Calculated properties

[r2SCAN] Hf₄ReOs₄Sn in R3̄m: volume = 17.0 Å³ per atom
[HSE06] Lu₂WO₆ in P312: calculated E_g = 4.54 eV
[r2SCAN] UON in P4₂/mmc: mass per unit volume = 11.75 g/cc, E_compound − E_competing phases = 23 meV atom⁻¹, atomisation energy per atom = 6.97 eV atom⁻¹
[r2SCAN] Rb2Sr(O2)2He in I-42d: mass per unit volume = 3.94 g/cc, E_compound − E_competing phases = 20 meV atom⁻¹, atomisation energy per atom = 3.19 eV atom⁻¹
[r2SCAN+rVV10] VSeS in P6₃mc: G-modulus = 27 GPa, Young's modulus = 68 GPa
[r2SCAN] Ga₅Al₇O₁₈ in P1: enthalpy of formation = -2.79 eV atom⁻¹
[r2SCAN+U] Fe4O5 in Cmcm: volume = 10.1 Å³ per atom; vs lab value: volume = 9.94 Å³/atom (diffraction)
[r2SCAN] LaMn₂Ni₃ in Amm2: enthalpy of formation = -0.20 eV atom⁻¹
[PBE] Ca2Ir9B6 in R-3m: volume = 14.1 Å³ per atom
[r2SCAN+rVV10] FeTiN₂ in R3̄m: mass per unit volume = 5.78 g/cc, atomisation energy per atom = 5.93 eV atom⁻¹, density of states at the Fermi energy = 0.27 per eV per atom
[r2SCAN] mu-Ta₇Ni₆: mass per unit volume = 14.51 g/cc, atomisation energy per atom = 6.70 eV atom⁻¹, density of states at the Fermi energy = 0.955 per eV per atom
[PBE] radium chloride in Fm3̄m: net magnetization = 0.00 μ_B/atom
[r2SCAN+U] KZnCrF₆ in R3̄m: net magnetization = 0.00 μ_B/atom
[PBE] MnMoF₆ in R3̄: volume = 15.9 Å³ per atom
[r2SCAN+rVV10] K₃Sc₄NbO₁₀ in P1: mass per unit volume = 3.40 g/cc, atomisation energy per atom = 6.26 eV atom⁻¹
[PBEsol+DMFT at 600 K] ZnCr₂Se₄ in P6₃mc, double counting: following, kelvin: 600: relative spectral weight of the magnetic ions at the poorer edge of that gap = 44 %
[PBE] trimolybdenum phosphide in I4̄2m: mass per unit volume = 9.05 g/cc, E_compound − E_competing phases = -21 meV atom⁻¹, atomisation energy per atom = 5.97 eV atom⁻¹, density of states at the Fermi energy = 0.74 per eV per atom; vs lab value: density = 9.07 g/cm³ (α-V3S type, 298 K)
[r2SCAN] PtO2 in Pa-3: enthalpy of formation = -0.57 eV atom⁻¹; vs lab value: PtO2 (phase not stated): formation enthalpy = -134 kJ/mol (298 K)
[r2SCAN] YPdAs in Pnma: enthalpy of formation = -1.31 eV atom⁻¹
[r2SCAN+U] Sr2MnNF5 in C2/m: volume = 12.8 Å³ per atom
[r2SCAN+U] Sr₃MnTc₂O₈ in Pmc2₁: mass per unit volume = 5.68 g/cc, E_compound − E_competing phases = 23 meV atom⁻¹
[PBE] CoBe₄Si in F4̄3m: net magnetization = 0.00 μ_B/atom
[r2SCAN] Ni₅Rh₄Pt in I4₁/a: highest magnetic moment on any atom = 0.99 Bohr magnetons, spontaneous magnetization = 0.79 T, magnitude of the spin polarisation of the Fermi-level density of states = 53 %, E(lowest non-FM order) − E(FM) = 36 meV per magnetic atom
[r2SCAN] NaAgBi₂S₄ in Imma: net magnetization = 0.00 μ_B/atom
[PBE] La₃Ta₂N₆ in I4/mmm: G-modulus = 83 GPa, Young's modulus = 212 GPa
[r2SCAN+rVV10] LuBiV₂O₈ in I4̄m2: mass per unit volume = 6.34 g/cc, E_compound − E_competing phases = 20 meV atom⁻¹, atomisation energy per atom = 6.03 eV atom⁻¹
[r2SCAN+rVV10] K₂PdBr₅ in P4/mmm: calculated E_g = 0.00 eV
[r2SCAN] Pb₂ScRuO₆ in C2/m: net magnetization = 0.00 μ_B/atom
[r2SCAN+rVV10] RbPb in I4₁/acd: net magnetization = 0.00 μ_B/atom
[r2SCAN+U] Fe₁₅MoO₂₄ in P1: enthalpy of formation = -1.67 eV atom⁻¹
[r2SCAN] Hf5Zr4C in P63/mmc: net magnetization = 0.00 μ_B/atom
[r2SCAN] Na₃Bi₅O₁₂ in Pm: mass per unit volume = 7.78 g/cc, E_compound − E_competing phases = 42 meV atom⁻¹, atomisation energy per atom = 3.68 eV atom⁻¹, density of states at the Fermi energy = 0.11 per eV per atom